formula; symmetry; system; functional; remark; result; lab value
monoclinic Co2Ni3Cu2; Cm, no. 8; +1.6% [001] uniaxial strain; DFT (PBEsol); -; "density of states within about 0.2 eV of the Fermi energy 1.124 states/eV per atom; spin polarization near E_F -68.31 %; maximum spin magnetic moment on a single atom 1.670 μB; energy difference ΔE with respect to the unstrained lattice 1.511 meV/atom; axial stress under uniaxial loading (tensile positive) 2.832 GPa"; -
hexagonal WMoTe4; P-6m2, no. 187; -; rev-vdW-DF2; without LO-TO splitting; maximum zone-center phonon frequency (no LO-TO splitting) 283 cm^-1; -
SnGeSeTe; -; two-dimensional (2D) nanosheet, uniaxial strain ε_xx = -1.6%, x ∥ shortest lattice vector; rev-vdW-DF2; -; "unit-cell parameter a 4.146 Å; b lattice parameter 4.639 Å; average nearest-neighbour interatomic distance 2.728 Å; vertical height h between the lowest and highest atoms 8.751 Å; min. Sn–1NN distance 2.746 Å; longest Sn bond length in the first coordination shell 3.294 Å"; -
CuTaS3; Pnma; +1.5% biaxial strain in the (001) plane; hybrid DFT (HSE06); -; calculated energy band gap 1.14 eV; unstrained CuTaS3 (Pnma): band gap = 1.24 eV (photoluminescence)
tetragonal sodium bismuth sulfide; P4/mmm, no. 123; -; r2SCAN+D3(BJ); -; volume 22.4 Å3/atom; -
trigonal Cr2MnSb3; P-3m1, no. 164; (0001) biaxial strain, ε = -0.5%; SevenNet-l3i5 (machine-learned potential); -; "energy difference ΔE with respect to the unstrained lattice 0.338 meV/atom; average of the two in-plane principal stresses (tension taken as positive) -0.521 GPa"; -
hexagonal NbReS4; P-6m2, no. 187; -; DFT (PBE); -; density of states within about 0.2 eV of the Fermi energy 0.765 states/eV per atom; -
orthorhombic Ti4AgCu3; Amm2, no. 38; +2% biaxial strain in (001), no Poisson relaxation; EAM (force field); doubtful: it relaxed to a cell whose proportions differ from the given one's by over 8%; "energy difference ΔE with respect to the unstrained lattice 7.095 meV/atom; average of the two in-plane principal stresses (tension taken as positive) 3.590 GPa"; -